orthorhombic NbTaO₅ in Pmc2₁, no. 26 was studied in SevenNet-0+D3(BJ) (machine-learned potential) (remark: doubtful: it relaxed to a cell whose proportions differ from the given one's by over 8%), where its enthalpy of mixing ΔH_mix from the Pbam end members Ta₂O₅ and Nb₂O₅ equals 1.636 meV atom⁻¹. Within DFT-PBEsol, orthorhombic Ta₂O₅ (010) in Pmmn, no. 59 (film 6.5 angstroms in thickness) is found to have a mean NN distance of 1.918 Å, a slab thickness d between the centres of the outermost atoms of 4.506 Å and a minimum atomic pair distance r_min of 1.870 Å. monoclinic Al₄GeO₈ (001) in C2/m, no. 12 (film 15.2 angstroms in thickness) was studied in DFT-r2SCAN, where its ionisation energy equals 6.9 eV. Within MACE-MPA-0+D3(BJ) (machine-learned potential), rhombohedral GaInO₃ in R3̄, no. 148 is found to have an E_form of -1.9 eV atom⁻¹. N-site C (C_{N}) (site 1 of 3) in orthorhombic In₂B₃N₅ in Imm2, no. 44 (10% C substitution) was studied in PBE+D3(BJ) (remark: doubtful), where its total spin magnetic moment of the cell equals 0.408 Bohr magnetons and its max. atomic spin moment ms equals 0.113 Bohr magnetons. As measured, bulk PbF2 (cubic, Fm-3m) has a band gap of 5.0 eV. β-PbF₂ (111) (film 13.8 angstroms in thickness) was studied in rSCAN, where its calculated band gap Eg equals 4.7 eV. Within DFT-PBE, a neutral Ge vacancy (V_{Ge}) in tetragonal Ge₂SiN₄ in I4̄2d, no. 122 (periodic cell with 28 atoms) is found to have a total spin magnetic moment of the cell of 4 Bohr magnetons and a max. atomic spin moment ms of 0.459 Bohr magnetons. Experiment gives TiN (Fm-3m) a work function of 4.6 eV. rock-salt TiN (110) (film 7.5 angstroms in thickness) was studied in BLYP, where its work function equals 2.9 eV. B1 CsF (110) (film 12.6 angstroms in thickness) was studied in DFT-PBEsol, where its mean NN distance equals 2.840 Å, its slab thickness d between the centres of the outermost atoms equals 10.46 Å and its minimum atomic pair distance r_min equals 2.805 Å. Within DFT-PBEsol, tetragonal ordered Ta₀.₅Nb₀.₅Se₄ (110) in P422, no. 89 (film 12.5 angstroms in thickness) is found to have a mean NN distance of 2.485 Å, a slab thickness d between the centres of the outermost atoms of 12.07 Å and a minimum atomic pair distance r_min of 2.345 Å. Within rev-vdW-DF2, a sheet of r-BN in R3m (4 layers) is found to have a mean NN distance of 1.451 Å, a thickness between the outermost atoms of 9.797 Å and an average spacing between neighboring layers of 3.265 Å. Within MACE-MPA-0 (machine-learned potential), a two-dimensional structure of rhombohedral B₂O₃ in R3̄c, no. 167 (layer count 1) (remark: doubtful: it includes the strain energy of another functional's geometry) is found to have an E_form of -2.5 eV atom⁻¹. TiPt3Si3Ge in Pm was studied in DFT-PBEsol, where its Pt–neighbour distance averaged over the 10 closest atoms equals 2.697 Å. Within DFT-PBEsol, monoclinic Ni₃Fe₂ (100) in C2/m, no. 12 (film 10.7 angstroms in thickness) is found to have a net spin moment of 1.5 μB per atom. trigonal SnGe₂SeTe₂ in P3m1, no. 156 was studied in DFT (LDA), where its calculated max. energy gap near EF equals 0.327 eV and its calculated electronic gap between occupied and empty levels equals 0.327 eV. Within DFT-HSE06, a thin (001)-oriented layer of TiO₂ (thickness of about 9 Å, with substitution of the outermost O by Se) is found to have a calculated minimum vertical band gap of 2.925 eV. Experimentally, Mo3Si (Pm-3n) has a = 4.89 Å (cubic). Within DFT-PBE, A15 Mo₃Si in Pm3̄n, no. 223 is found to have a cell parameter a of 4.902 Å. Neutral antisite Te on the Bi sublattice (Te_{Bi}) (site 1 of 3) in a sheet of Bi₃SbTe₆ (periodic cell with 20 atoms) was studied in DFT (LDA), where its calculated max. energy gap near EF equals 0.295 eV and its calculated electronic gap between occupied and empty levels equals 0.000 eV. Within r²SCAN+D3(BJ)+SOC, a neutral N vacancy (V_{N}) (site 3 of 5) in rhombohedral AlSc₃YN₅ in R3m, no. 160 (30 atoms per supercell, pure elements as reference) (remark: doubtful: it includes the strain energy of another functional's geometry) is found to have a formation energy of 3.5 eV. Within PET-OMat-S (machine-learned potential), orthorhombic ordered Hf₀.₄Zr₀.₂Ti₀.₄N in Imm2, no. 44 is found to have an E_form of -1.8 eV atom⁻¹. Within DFT-PBE, trigonal Zn₂CdS₃ in P3m1, no. 156 is found to have a cell parameter a of 3.952 Å and a c of 9.785 Å. Within DFT-PBE, trigonal In₆As₂PSb₃ in P31m, no. 157 is found to have a highest Gamma-point phonon wavenumber of the calculated cell of 281.5 1/cm and an enthalpy of mixing ΔH_mix from the P3m1 end members In₂PSb and In₂AsSb of -0.907 meV atom⁻¹. CuAu-ordered Ga2AsP in P-4m2 was studied in PBEsol+D3, where its Debye temperature from elastic constants equals 370.2 K. tetragonal ordered Al₀.₅Ga₀.₅As (100) in P4̄m2, no. 115 (film 14.3 angstroms in thickness) was studied in DFT (LDA), where its ionisation energy equals 5.2 eV. trigonal Al₂Zn in P3̄m1, no. 164 (biaxial ε∥ = -3% in (0001) ∥ {111}_cubic) was studied in DFT-PBE (remark: doubtful), where its density of states N(E) averaged over approximately EF ± 0.4 eV equals 0.327 states/eV per atom. monoclinic Al₅Ag (001) in P2/m, no. 10 (film 13.9 angstroms in thickness) was studied in DFT (LDA), where its density of states N(E) averaged over approximately EF ± 0.2 eV equals 0.428 states/eV per atom. Experiment gives Sb2Se3 (orthorhombic, Pbnm setting, Pnma) an ionisation energy of 5.13 eV ((100) face, XPS valence band edge and secondary electron cut-off). Within DFT (LDA), a two-dimensional structure of rhombohedral Sb₂Se₃ (3-layer) is found to have an ionisation energy of 5.1 eV. trigonal ordered In₀.₇₅Ga₀.₂₅Se₀.₅S₀.₅ in P3m1, no. 156 was studied in PET-OMat-S+D3(BJ) (machine-learned potential), where its average volume per atom equals 27 Å3/atom. A two-dimensional structure of PtSe₂ was studied in DFT-HSE06, where its EA equals 4.2 eV. Within DFT-PBEsol, Cu-site Zn (Zn_{Cu}) in orthorhombic Al₃CuPtTi in Amm2, no. 38 (16.7% Zn substitution) is found to have a cell parameter a of 3.890 Å, a b-axis length of 3.688 Å, a c of 12.06 Å, an average distance from the dopant site to its 12 nearest neighbors of 2.749 Å and a relative variation of the volume per atom of 0.472 %. Within r²SCAN+D4, a neutral H interstitial in LiSi2N3 in Cmc21 (36-atom cell, from the pure elements) (remark: doubtful: it includes the strain energy of another functional's geometry) is found to have a formation energy of 3.2 eV. Within DFT-HSE06, a neutral Ge vacancy (V_{Ge}) (site 1 of 3) in trigonal ordered Ge₀.₂₅Si₀.₇₅ in P3m1, no. 156 (periodic cell with 48 atoms) (remark: doubtful: the moment doesn't fit the electron count, so bands are partly filled on this k-mesh) is found to have a calculated electronic gap between occupied and empty levels of 0.000 eV, a total spin magnetic moment of the cell of 1 Bohr magnetons and a max. atomic spin moment ms of 0.169 Bohr magnetons.